FeSb3 (Im-3): calculated and measured properties

Bulk modulus
- measured: 86 GPa (skutterudite (CoAs3 type), powder, high-pressure XRD)
- calculated, SevenNet-0 (machine-learned potential): 79.02 GPa
- calculated, r²SCAN: 72 GPa
- calculated, GGA-PBEsol: 91.48 GPa

Lattice constant a
- measured: 9.212 Å (skutterudite)
- calculated, GGA-PBEsol: 9.045 Å
- calculated, GGA-PBE: 9.183 Å